{"formula": "NaLa(SeO3)2", "sg": "P21/c", "xc": "HSE06 hybrid DFT", "theoretical minimum direct energy gap [eV]": 5.08, "theoretical Eg (with SOC) [eV]": 5.04}
{"formula": "monoclinic Na₃Bi₂ScTe₆", "sg": "C2/m", "xc": "r2SCAN meta-GGA", "r2SCAN band gap without spin-orbit coupling [eV]": 1.74}
{"formula": "AgIr3O9", "sg": "P21/m", "xc": "r2SCAN meta-GGA", "occupation n_4d per Ag atom": 9.6, "mean energy of the filled silver 4d states measured from the Fermi level [eV]": -2.42, "occupation n_5d per Ir atom": 6.3, "mean energy of the filled iridium 5d states measured from the Fermi level [eV]": -4.73, "occupation n_2p per O atom": 4.8, "mean energy of the filled oxygen 2p states measured from the Fermi level [eV]": -4.33}
{"formula": "MgPd2In4", "sg": "R-3m", "xc": "r2SCAN meta-GGA", "ħω_p [eV]": 6.52, "Fermi velocity vF (rms) [×10⁵ m/s]": 9.66, "product of electrical resistivity ρ and carrier mean free path λ [×10⁻¹⁶ Ω m²]": 11.7, "minimum plasma frequency [eV]": 4.76, "plasma frequency along the direction where it is highest [eV]": 7.25, "resistivity scaling figure of merit ρλ for the best axis [×10⁻¹⁶ Ω m²]": 9.73}
{"formula": "chalcopyrite silver aluminum diselenide", "experiment": "band gap 2.55 eV", "xc": "HSE06 hybrid DFT", "theoretical band gap Eg [eV]": 2.31}
{"formula": "monoclinic IrWSe₄", "sg": "Cm", "xc": "r2SCAN+rVV10", "elastic constant C46 [GPa]": -10.6}
{"formula": "triclinic RbNpI₄", "sg": "P-1", "xc": "r2SCAN+rVV10", "electron effective mass parallel to the layers [mₑ]": 11, "n-type DOS effective mass [mₑ]": 11, "NC (300 K) [cm^-3]": 8.9e+20, "spacing of the two lowest conduction bands in the spin channel of the CBM [eV]": 0.01, "energy distance to the bottom of the conduction band of opposite spin [eV]": 0.78, "mh* [mₑ]": 4.4}
{"formula": "orthorhombic CrFe₄", "sg": "Fmmm", "xc": "r2SCAN meta-GGA", "interband part of Im ε(ω) at a photon energy of 3 eV": 21, "interband part of Im ε(ω) at a photon energy of 5 eV": 6.7}